{"formula": "NaPdO6Br", "sg": "P312, no. 149", "xc": "r2SCAN", "ΔH_f [eV per atom]": -0.29}
{"formula": "SiO2", "sg": "P6322, no. 182", "xc": "HSE06", "calculated band gap E_g [eV]": 7.30, "observed": "SiO2 (amorphous, fused silica): band gap 8.9 eV"}
{"formula": "Tl2SnSTe2", "sg": "P3m1, no. 156", "xc": "r2SCAN", "volume [Å³/atom]": 30.4}
{"formula": "Ba2LaRuO6", "sg": "R-3, no. 148", "case": "-1% strain applied along the [0001] axis", "xc": "HSE06", "remark": "not the ground state", "calculated band gap E_g [eV]": 2.23}
{"formula": "ordered Ge0.25Si0.75O2", "sg": "Pmmm, no. 47", "xc": "r2SCAN", "remark": "without LO-TO splitting", "highest phonon wavenumber at q = 0 (without LO–TO splitting) [cm⁻¹]": 947}
{"formula": "LuCuO2", "sg": "R-3m, no. 166", "xc": "PBEsol", "lowest optical-branch frequency at the BZ center (negative for an imaginary mode) [cm⁻¹]": 109.9, "average high-frequency dielectric constant": 5.248, "orientationally averaged refractive index in the long-wavelength limit": 2.291, "birefringence Δn (n_e − n_o)": -0.157}
{"formula": "NbCoMo4", "sg": "Cmm2, no. 35", "case": "(001) biaxial strain, ε_∥ = +2.4%, ε_⊥ = 0", "xc": "PBEsol", "D(E) averaged from about 0.2 eV below to about 0.2 eV above E_F [states/eV per atom]": 0.794, "E(ε) − E(0) [meV atom⁻¹]": 29.28, "mean biaxial stress (tension positive) [GPa]": 12.45}
{"formula": "SiTe", "sg": "F-43m, no. 216", "xc": "r²SCAN+rVV10", "mass per unit volume [g cm⁻³]": 3.781, "average nearest-neighbor distance ⟨d_NN⟩ [angstrom]": 2.811, "a-axis length [angstrom]": 6.491, "shortest interatomic distance involving Si [angstrom]": 2.811}
{"formula": "LiO8", "sg": "C2, no. 5", "case": "-2.4% biaxial strain parallel to (001)", "xc": "r2SCAN", "a-axis length [angstrom]": 7.538, "cell length b [angstrom]": 5.867, "unit cell dimension c [angstrom]": 4.980, "mass per unit volume [g cm⁻³]": 2.561, "strain perpendicular to the (001) plane [%]": 0.557}
{"formula": "Ta3P5", "sg": "Cmcm, no. 63", "xc": "r2SCAN", "remark": "without LO-TO splitting", "highest phonon wavenumber at q = 0 (without LO–TO splitting) [cm⁻¹]": 417}
{"formula": "V3MoSi2", "sg": "Cmmm, no. 65", "case": "in the Ti3MoSi2 lattice", "xc": "r2SCAN", "average nearest-neighbor distance ⟨d_NN⟩ [angstrom]": 2.624, "⟨d_NN⟩ (V site, 12-fold coordination) [angstrom]": 2.786}
{"formula": "Ti8Mo2NiPt", "sg": "I4/mmm, no. 139", "case": "(100) biaxial strain, ε_∥ = +1.5%, ε_⊥ = 0", "xc": "PET-OMAD-S (machine-learned potential)", "E(ε) − E(0) [meV atom⁻¹]": 6.233, "mean biaxial stress (tension positive) [GPa]": 4.225}
{"formula": "beta-Si3N4", "sg": "P63/m", "case": "-2.25% uniaxial strain along [11-20]", "xc": "r2SCAN", "remark": "without LO-TO splitting", "highest phonon wavenumber at q = 0 (without LO–TO splitting) [cm⁻¹]": 1080, "observed": "unstrained Si3N4 (beta, P63/m): highest zone-centre phonon 1045 cm⁻¹ (ceramic, 300 K, micro-Raman)"}
{"formula": "V2WMo", "sg": "Fm-3m", "case": "on the lattice of Ta2WMo", "xc": "SCAN", "D(E) averaged from about 0.2 eV below to about 0.2 eV above E_F [states/eV per atom]": 1.057, "mean Fermi speed [10⁵ m/s]": 4.611}
{"formula": "CsAu", "sg": "Fm-3m, no. 225", "xc": "GLLB-SC", "calculated E_g^dir [eV]": 5.134}
{"formula": "Li2Bi2O2SSe", "sg": "P4mm", "xc": "vdW-DF2", "ΔH_f [eV per atom]": -1.26}
{"formula": "MgAg2ZrSe4", "sg": "I-42m", "xc": "r2SCAN", "lowest optical-branch frequency at the BZ center (negative for an imaginary mode) [cm⁻¹]": 30.63}
{"formula": "Sc2AlN3", "sg": "Cmcm, no. 63", "xc": "r2SCAN", "ΔH_f [eV per atom]": -1.82}
{"formula": "La2LuZr3Ga4", "sg": "C222, no. 21", "xc": "PET-OMAD-S (machine-learned potential)", "frequency of the highest optical mode at Γ in the computed cell [cm⁻¹]": 207.6, "ΔE_mix vs. I4/mmm LaLu2Ga2 and I4/mmm LaZr2Ga2 [meV atom⁻¹]": 33.35}
{"formula": "HfPtSi", "sg": "F-43m, no. 216", "case": "at 2.5 GPa", "xc": "LDA", "calculated E_g^dir [eV]": 2.065}
{"formula": "ordered SnZnSTe0.5Se0.5", "sg": "Pm, no. 6", "xc": "rev-vdW-DF2", "volume [Å³/atom]": 25.9}
{"formula": "MnCd3O4", "sg": "Pmmm", "xc": "HSE06", "magnetic moment [Bohr magnetons per atom]": 0.00}
{"formula": "Ga2AlBSb4", "sg": "P3m1, no. 156", "case": "-1% biaxial strain parallel to (0001)", "xc": "HSE06", "volume [Å³/atom]": 25.7}
{"formula": "Ta2CuAl", "sg": "I4/mmm, no. 139", "xc": "PET-OMAD-S (machine-learned potential)", "B_0 [GPa]": 164}